Calculated properties

| Compound | Space group | System | Method | Remark | Result | experiment |
|---|---|---|---|---|---|---|
| Mn6CuAlC2 | P4/mmm, tetragonal | point defect Ti_Mn (site 1 of 3), 1/24 substitution | r²SCAN | - | electronic DOS in a window of about ±0.4 eV centered on the Fermi energy 0.581 states/eV per atom; spin polarisation in the vicinity of the Fermi level -19.95 %; net spin magnetisation per cell 59 μB; largest atomic spin magnetic moment 2.856 μB | - |
| PtNiSi2 | P4mm, tetragonal | - | LDA | - | electronic DOS in a window of about ±0.4 eV centered on the Fermi energy 0.281 states/eV per atom | - |
| AuBeSb | Cmc2_1, orthorhombic | - | LDA | - | electronic DOS in a window of about ±0.4 eV centered on the Fermi energy 0.149 states/eV per atom | - |
| K2WCl6 | Fm-3m | - | LAK | doubtful | electronic DOS in a window of about ±0.4 eV centered on the Fermi energy 0.758 states/eV per atom | - |
| MoW2VS8 | Pmm2, orthorhombic | - | PBE+D3(BJ) | - | electronic DOS in a window of about ±0.4 eV centered on the Fermi energy 0.236 states/eV per atom; mixing energy relative to W3VS8 and Mo3VS8 in the Pmm2 structure -1.531 meV/atom | - |
| ordered Zr0.5Ti1.5NbN3 | P4/mmm, tetragonal | point defect C_N (next to 6 Ti), dopant: C, 16.7% | PBEsol | - | electronic DOS in a window of about ±0.4 eV centered on the Fermi energy 0.385 states/eV per atom | - |
| HfTiC2 | Pmmn | Mo substituting for Ti, 1 in 8 | PBEsol | - | electronic DOS in a window of about ±0.4 eV centered on the Fermi energy 0.222 states/eV per atom | - |
| RuCuAl4 | R-3m | Zn substituting for Cu, 25% Zn | r²SCAN | - | electronic DOS in a window of about ±0.4 eV centered on the Fermi energy 0.370 states/eV per atom | - |
| TaMoSe4 | P-3m1, trigonal | point defect I_Se (site 2 of 4), 1/24 substitution | PBE+D3(BJ) | - | electronic DOS in a window of about ±0.4 eV centered on the Fermi energy 0.324 states/eV per atom | - |
| Ta2AgAl5 | P4/mmm, tetragonal | - | SCAN | - | electronic DOS in a window of about ±0.4 eV centered on the Fermi energy 0.529 states/eV per atom | - |
| Y4Ge3 | I-43d, cubic | point defect As_Ge, dopant: As, 16.7% | r²SCAN | - | electronic DOS in a window of about ±0.4 eV centered on the Fermi energy 0.601 states/eV per atom | - |
| Hg3SI | Pm-3m, cubic | - | PBE | doubtful | electronic DOS in a window of about ±0.4 eV centered on the Fermi energy 0.351 states/eV per atom | - |
| hexagonal Laves phase zirconium dialuminide | - | neutral point defect C_i, supercell size: 36 atoms | SCAN | - | electronic DOS in a window of about ±0.4 eV centered on the Fermi energy 0.342 states/eV per atom | - |
| CrSb2 | Pnnm | - | vdW-DF-cx | not the ground state | electronic DOS in a window of about ±0.4 eV centered on the Fermi energy 0.501 states/eV per atom; spin polarisation in the vicinity of the Fermi level -9.79 %; largest atomic spin magnetic moment 2.948 μB | ordered moment 1.94 μB (marcasite, for Cr, neutron diffraction) |
| marcasite FeTe2 | Pnnm | Sb substituting for Te, 1 in 16 | PBE | - | electronic DOS in a window of about ±0.4 eV centered on the Fermi energy 0.371 states/eV per atom | - |
| germanium | Ia-3, cubic | point defect Sb_Ge, dopant: Sb, 3.12% | GFN1-xTB (tight binding) | - | electronic DOS in a window of about ±0.4 eV centered on the Fermi energy 0.259 states/eV per atom | - |